Calculations on Ti2CN (space group P4/mmm) with GGA-PBEsol yield a unit-cell edge length a of 3.003 Å, a length of lattice vector c of 4.251 Å, a mass density of 5.275 g/cc, an average nearest-neighbor distance of 2.123 Å and a closest atom–atom distance of 2.123 Å.
With LDA, we obtain for HfTaNbC$_{3}$ (space group P3m1) a DOS near E$_{F}$ (about ±0.4 eV) of 0.294 states/eV per atom.
Calculations on the (110) surface of AlN (space group Fm-3m) (15.7 Å film) with r²SCAN yield a surface energy per unit area of 3.55 J/m2.
Calculations on the (110) surface of AgCoAl (space group I4mm) (8.2 Å film) with GGA-PBEsol yield an average nearest-neighbor distance of 2.442 Å, a slab thickness d between the centres of the outermost atoms of 6.305 Å and a closest atom–atom distance of 2.282 Å.
With HSE06@PBE, we obtain for the (110) surface of zinc-blende ZnSe (space group F-43m) (10.1 Å film) a calculated direct gap E$_{g}$,dir of 2.628 eV. Experiment gives bulk ZnSe (F-43m) a band gap of 2.69 eV (free-exciton photoluminescence at room temperature).
Calculations on the W$_\text{Ta}$ defect in TaTi$_{3}$Si$_{4}$ (space group Pmmm) (site fraction 1/4) with GGA-PBEsol yield a DOS near E$_{F}$ (about ±0.4 eV) of 0.596 states/eV per atom.
Calculations on a 2D sheet of BN (space group P-6m2) (4 ML) with revPBE (remark: doubtful) yield a conduction band minimum below the vacuum level of 1.36 eV. In the lab, BN (cubic, F-43m) shows an electron affinity of -0.3 eV.
Calculations on a (001)-oriented surface of InI (space group Cmcm) (7.0-Å-thick slab) with r²SCAN yield a conduction band minimum below the vacuum level of 3.27 eV.
Calculations on a 2D sheet of Hf$_{3}$ZrS$_{4}$Se$_{4}$ (space group Pm) (2 ML) with rSCAN yield a conduction band minimum below the vacuum level of 5.30 eV.
Calculations on the Pb$_\text{Ta}$ defect in ScTaMo$_{4}$ (space group F-43m) (site fraction 1/4) with MACE-MPA-0 (machine-learned potential) yield a substitution energy E$_{sub}$ of 1.16 eV.
Calculations on a (11-20)-oriented surface of InAlPAs (space group R3m) (8.2-Å-thick slab) with GGA-PBE yield an ionization potential of 5.31 eV.
With SevenNet-l3i5 (machine-learned potential), we obtain for a (100)-oriented surface of TaNiAl$_{2}$ (space group I-4m2) (5.6-Å-thick slab) a surface energy per unit area of 1.89 J/m2.